We ran PET-OMat-S (machine-learned potential) on Ti2CN (R-3m) and found that its average volume per atom is 10 Å3/atom.
We ran SevenNet-l3i5 (machine-learned potential) on Ga2Cu4O7 (P6_3/mmc) and found that its average volume per atom is 11 Å3/atom.
We ran PET-OMAD-S (machine-learned potential) on Co2Mn (P-3m1) and found that its average volume per atom is 10 Å3/atom.
When Sn7Si9 (R3m) (-1.5% biaxial strain in the (0001) plane) is calculated with SevenNet-l3i5 (machine-learned potential), the average volume per atom is 26 Å3/atom.
When Sn4InPdY2 (P4/mmm) (uniaxial strain ε = -3% along [110]) is calculated with PET-OMat-S (machine-learned potential), the average volume per atom is 24 Å3/atom.
We ran MACE-MPA-0 (machine-learned potential) on Ge3C (P3m1) (at p = 8 GPa) and found that its average volume per atom is 16 Å3/atom.
We ran PBE on L10 PtZn (P4/mmm) (-2% biaxial strain in the (001) plane) and found that its average volume per atom is 14 Å3/atom. Experiment gives unstrained PtZn (P4/mmm) a volume of 14.40 Å³/atom (diffraction).
We ran MACE-MPA-0 (machine-learned potential) on TiZr4HfN6 (Cm) and found that its average volume per atom is 12 Å3/atom.
When MoTaSTe3 (P3m1) (uniaxial strain ε = -3.6% along [1-100]) is calculated with optB88-vdW, the average volume per atom is 25 Å3/atom.
When PtHfSi2 (Pmn2_1) ((100) in-plane biaxial strain of -1.5%) is calculated with PET-OMat-S (machine-learned potential), the average volume per atom is 15 Å3/atom.
When TaWS2Se2 (Pm) is calculated with PBE+D3(BJ), the average volume per atom is 19 Å3/atom.
We ran PBE on fluorite-type strontium fluoride and found that its average volume per atom is 17 Å3/atom. In experiments on SrF2 (Fm-3m), the volume is 16.26 Å³/atom (diffraction).